* BaMgZnP2 in P3m1: r2SCAN+rVV10 volume 23.3 Å^3/atom
* In3S4 in Fd-3m, compare: mixture: DFT-LDA LDA equilibrium volume 23.01 Å^3/atom, LDA formation energy -0.541 eV atom⁻¹ [lab value: volume = 22.02 Å³/atom (diffraction)]
* GaAlGeSiAs2 in P63mc: TASK theoretical difference between the minimum direct gap and the fundamental gap with the TASK functional 0.12 eV
* Ni3MnO6 in R3: r2SCANh magnetic moment per atom 0.10 μB/atom
* ScGaSi in Cmcm, spin-orbit: if heavy: r²SCAN lowest principal value of ρ_e-ph at 300 K from r2SCAN with any correction for spin-orbit interaction 14.19 μΩ cm, resistivity anisotropy ρ_max/ρ_min (r2SCAN, with any spin-orbit correction) 3.25, r2SCAN Ziman electron-phonon resistivity at 77 K, SOC-corrected where applicable 4.18 μΩ cm, d ln ρ_e-ph/dT at T = 300 K (r2SCAN, SOC-corrected where applicable) 0.363 % per K, Drude momentum relaxation time of electrons at 300 K in r2SCAN, with any spin-orbit coupling correction included 6.4 fs, r²SCAN intraband plasma frequency with spin-orbit coupling correction, if any 5.52 eV
* HfZrCl8 in I-4m2: r2SCAN+rVV10 formation energy per atom -2.08 eV atom⁻¹
* Li13Mg3Pd5Ge5Te3 in R3m, wavelength: 633, thickness: 10: PBEsol, from the optical spectrum ω_p,intra 3.64 eV
* Ni2(SeO3)ClF in P212121, temperature: 300: Boltzmann equation in the hybrid HSE06 mean ratio of phonon linewidth to phonon frequency at 300 K from the Boltzmann equation with HSE06 force constants 4.10 %, coherence fraction κ_C/κ_L at 300 K (HSE06, BTE) 29.29 %
* Cs4HgGa2SiTe8 in Cc: r²SCAN shear elastic modulus 7 GPa, Young's modulus 19 GPa
* Ba6PbO8(111) slab in Fm-3m: r²SCAN surface energy γ 0.69 J m-2
* TlCu3Sc2Te5 in Cmcm, temperature: 300: Boltzmann equation in PET-MAD, on a structure that the potential relaxed and DFT didn't relative weight of the Wigner coherence term in κ_lat at 300 K (BTE with an ML interatomic potential) 30.32 %, four-phonon scattering fraction for heat-carrying phonons at 300 K (BTE, MLIP) 13.4 %, Λ at κ_cum/κ_L = 0.5 (MLP-based phonon BTE, 300 K) 9.8 nm, lattice thermal conductivity κ_a at 300 K (Boltzmann transport, ML potential) 0.86 W m⁻¹ K⁻¹, MLIP-BTE κ_l ∥ b at 300 K 0.45 W m⁻¹ K⁻¹, c-axis lattice thermal conductivity at 300 K from the Boltzmann transport equation with a machine-learned potential 0.53 W m⁻¹ K⁻¹
* CsNaCaI3Br in Pnma, temperature: 300: Boltzmann equation in r2SCAN average lattice thermal conductivity at 300 K (r2SCAN) 0.36 W m⁻¹ K⁻¹, lattice thermal conductivity along the least conductive direction at 300 K (BTE, r2SCAN) 0.19 W m⁻¹ K⁻¹, lattice thermal conductivity anisotropy ratio κ_max/κ_min at 300 K (BTE, r2SCAN) 3.09, average frequency-normalised phonon linewidth at 300 K (Boltzmann transport, r2SCAN) 6.30 %, wave-like tunneling fraction of the lattice thermal conductivity at 300 K from the Boltzmann transport equation with r2SCAN 31.00 %
* Si7P8 in C2/m: HSE volume 24.0 Å^3/atom
* body-centered tetragonal niobium(IV) oxide(130) slab in I41/a: r²SCAN surface energy γ 1.25 J m-2
* LiDy2NbO6 in R3: HSEsol (remark: 4f moments left out) magnetic moment per atom 0.00 μB/atom
* Pd2B(010) slab in Pnnm: r²SCAN surface energy γ 1.71 J m-2
* Zr2Ru4SnGe in P4/mmm: HSE theoretical energy band gap 0.55 eV
* Ni5Al6O14 in C2/m, temperature: 300: r²SCAN four-phonon (4ph) share of scattering among the phonons responsible for heat transport at 300 K from the Peierls–Boltzmann equation in r2SCAN 3.5 %, cutoff MFP giving half of the total lattice thermal conductivity at 300 K by the BTE with the r2SCAN meta-GGA 59.2 nm
* alpha-divanadium pentoxide in Pmmn: HSE theoretical energy band gap 3.25 eV [lab value: optical gap = 2.2 eV (orthorhombic, single crystal, optical absorption edge)]
* BiCuO2 in R-3m: HSE maximum phonon frequency ω_max at Γ (HSE06, no NAC) 626 1/cm
* BaCo(SO4)2 in P-3: r2SCAN+U volumetric mass density 4.00 g/cc, decomposition energy (negative if stable) 14 meV/atom
* double perovskite Ba2NiMoO6: r2SCAN+U shear elastic modulus 77 GPa, Young's modulus 195 GPa
* K2CuZnSb2(0001) slab in P-6m2: r2SCAN+rVV10 surface energy γ 0.51 J m-2
* CsNiO2 in P622: r2SCAN+U maximum magnetic moment on an individual atom 0.82 μB, magnetization 0.00 T, energy by which FM order is favored over the best competing order -4.1 meV per magnetic atom
* CuBS2 in Pna21: HSE volume 14.2 Å^3/atom
* cadmium aluminum oxide (CdAl2O4) in R-3: r²SCAN volume 13.4 Å^3/atom
* Sc3InO6 in R3, temperature: 900, bands: hse06, carriers: electrons, doping: 19: strained cells' stresses (r2SCAN) longitudinal elastic constant supplied to AMSET 295 GPa
* Zn4Ta2O9 in P-3c1: r²SCAN magnetic moment per atom 0.00 μB/atom
* CdZnAs4 in Pc: r2SCAN+rVV10 bulk modulus B_0 57 GPa
* Ag3Sn2Si3P6(110) slab in I-43m: r2SCAN+rVV10 (remark: may be polar) surface energy γ 1.03 J m-2
* barium metatantalate (BaTa2O6) in Fm-3m: r2SCAN, of the electrons alone, at long wavelengths refractive index anisotropy (Δn) 0.006, n 2.243
* Ce2Ta3Nb3S12 in P-62m: r²SCAN volume 20.8 Å^3/atom